SevenNet-l3i5 (machine-learned potential) gives Co9Pt2Pd in P4/mmm, no. 123 (remark: without LO-TO splitting) an ω_max(Γ) of 247 cm⁻¹.

PBE+D3(BJ) predicts that BiSbSe3 in R3m, no. 160 (-0.5% uniaxial strain along [11-20]) has an average volume per atom of 27.1 A^3/atom.

In experiments on InP (F-43m), the highest zone-centre phonon is 304 cm⁻¹ (at room temperature, by Raman scattering, on a single crystal). PET-OMat-S (machine-learned potential) gives wurtzite InP in P63mc (+6.75% shear strain between [11-20] and [1-100]) (remark: without LO-TO splitting) an ω_max(Γ) of 311 cm⁻¹.

PBEsol gives Ta2Nb2WC5 in R-3m, no. 166 (+1% biaxial strain in the (0001) plane) (remark: doubtful: the k-mesh, or the interpolation on it, may be too coarse) a D(E) averaged from about 0.2 eV below to about 0.2 eV above EF of 0.376 states/eV per atom.